Simulation summary

formula  symmetry  system  measured  method  remark  cell volume per atom [Å³ per atom]
ReO3-type WO3  -  under uniaxial strain of +2.4% in the [111] direction  unstrained WO3 (P21/c): volume = 13.22 Å³/atom (diffraction)  DFT (r2SCAN)  -  13.9
Co2GePd2Si5  P4mm  -  -  DFT-PBEsol  -  12.9
GeBi3SbTe7  P3m1  -  -  rVV10  -  34.4
zincblende CuCl  -  -  volume = 19.90 Å³/atom (diffraction)  DFT-PBE  -  20.1
ZrW4Ti3Si8  Pm  under uniaxial strain of -1.5% in the [100] direction  -  MACE-MPA-0 (machine-learned potential)  doubtful: it relaxed to a cell whose proportions differ from the given one's by over 8%  14.6
Zr2CrB2  P4/mbm  ferromagnetic  -  DFT-PBE  -  13.1
Y3TiO6  P-62m  -  -  MACE-MPA-0 (machine-learned potential)  -  17.6
Ba3CdTa2O9  P-3m1  -  -  DFT-PBE  -  15.0
BaNiSe2  R-3m  under biaxial strain of -1% in the (0001) plane  -  SevenNet-l3i5 (machine-learned potential)  -  24.4
TiRuNi2Si8  P2/m  at 4 GPa  -  DFT-PBEsol  -  13.8
NaAgClBr  R3m  +0.75% biaxial strain in the (0001) plane  -  DFT-PBEsol  -  22.8
La2LuScO6  Cm  -  -  DFT-PBE  -  15.8